pyrochlore Sn2Nb2O7: calculated and measured properties

Band gap. Calculations give 1.00 eV with r2SCAN+rVV10, 1.03 eV with r²SCAN and 1.57 eV with HSE06. Experiment gives 2.22 eV (pyrochlore, cubic, powder, UV-vis diffuse reflectance), 2.4 eV (pyrochlore) and 2.3 eV (powder, diffuse reflectance absorption edge).